{"compound": "CrIr", "space_group": "Pmma", "method": "DFT (PBEsol)", "heat of formation [eV per atom]": -0.24}
{"compound": "MgZrNi₄", "space_group": "F4̄3m", "method": "PET-OMat-S (machine-learned potential)", "heat of formation [eV per atom]": -0.42}
{"compound": "Rb₄CuAgP₂", "space_group": "C2/m", "system": "1 + 1 superlattice", "method": "PET-OMAD-S (machine-learned potential)", "heat of formation [eV per atom]": -0.29}
{"compound": "NiPtGe₄", "space_group": "P2/m", "system": "1 + 1 superlattice", "method": "r2SCAN meta-GGA", "heat of formation [eV per atom]": -0.19}
{"compound": "ordered Pd₃Al₀.₅In₀.₅", "space_group": "R3̄m", "system": "2 + 2 superlattice", "method": "r2SCAN meta-GGA", "heat of formation [eV per atom]": -0.54}
{"compound": "tetrataenite (NiFe)", "method": "r²SCAN-L", "remark": "doubtful: it includes the strain energy of another functional's geometry", "heat of formation [eV per atom]": -0.06}
{"compound": "ScBi", "space_group": "P6₃/mmc", "method": "mBEEF", "remark": "doubtful: it includes the strain energy of another functional's geometry", "heat of formation [eV per atom]": -0.78}
{"compound": "AlB2-type NbB2", "space_group": "P6/mmm", "method": "HSE06 hybrid DFT", "remark": "doubtful: it includes the strain energy of another functional's geometry", "heat of formation [eV per atom]": -0.81, "measured": "formation enthalpy = -198 kJ/mol, or -0.683 eV/atom (298 K, calorimetry)"}
{"compound": "Ti₂Rh", "space_group": "C2/m", "method": "DFT (PBEsol)", "heat of formation [eV per atom]": -0.51}
{"compound": "Zr4CuAs", "space_group": "P4/mcc", "method": "r2SCAN meta-GGA", "heat of formation [eV per atom]": -0.55}
{"compound": "CrFePt2", "space_group": "Pmm2", "method": "BEEF-vdW", "remark": "not the ground state; doubtful: it includes the strain energy of another functional's geometry", "heat of formation [eV per atom]": -0.10}
{"compound": "Cu₂SnBi", "space_group": "P6̄m2", "method": "PET-MAD-S 1.6 (machine-learned potential)", "heat of formation [eV per atom]": 0.07}
{"compound": "LaCoGe₂Si", "space_group": "I4mm", "method": "SCAN", "remark": "doubtful: it includes the strain energy of another functional's geometry", "heat of formation [eV per atom]": -0.63}
{"compound": "inverse Heusler Mn2CoGe", "space_group": "F-43m", "method": "MACE-MPA-0 (machine-learned potential)", "heat of formation [eV per atom]": -0.17}
{"compound": "Pb2CdSnSe2S2", "space_group": "Pm", "system": "3 + 3 superlattice", "method": "HSE06 hybrid DFT", "remark": "doubtful: it includes the strain energy of another functional's geometry", "heat of formation [eV per atom]": -0.51}
{"compound": "W6SnPb", "space_group": "Pm-3", "system": "1 + 1 superlattice", "method": "DFT (PBEsol)", "heat of formation [eV per atom]": 0.53}
{"compound": "BaMg2AuZn", "space_group": "I4mm", "method": "HSE06 hybrid DFT", "heat of formation [eV per atom]": -0.37}
{"compound": "HfZrInN", "space_group": "P2/c", "system": "2 + 2 superlattice", "method": "vdW-DF2", "remark": "doubtful: it includes the strain energy of another functional's geometry", "heat of formation [eV per atom]": -0.92}
{"compound": "orthorhombic NiGe", "space_group": "Pnma", "method": "optB86b-vdW", "heat of formation [eV per atom]": -0.33}
{"compound": "Hg₂BiSbAs₂", "space_group": "Pm", "system": "1 + 1 superlattice", "method": "HSE06 hybrid DFT", "remark": "doubtful: it includes the strain energy of another functional's geometry", "heat of formation [eV per atom]": 0.08}
{"compound": "TaNbNi₃", "space_group": "P2₁/m", "system": "2 + 2 superlattice", "method": "DFT (PBEsol)", "heat of formation [eV per atom]": -0.26}
{"compound": "Cu3Ag3Al2", "space_group": "Pmm2", "system": "1 + 1 superlattice", "method": "HSE06 hybrid DFT", "heat of formation [eV per atom]": -0.06}
{"compound": "zeta-Ta4C3", "space_group": "R-3m", "method": "r²SCAN+SOC", "remark": "doubtful: it includes the strain energy of another functional's geometry", "heat of formation [eV per atom]": -0.76}
{"compound": "Lu2SbAs", "space_group": "R-3m", "method": "revTPSS", "remark": "doubtful: it includes the strain energy of another functional's geometry", "heat of formation [eV per atom]": -1.43}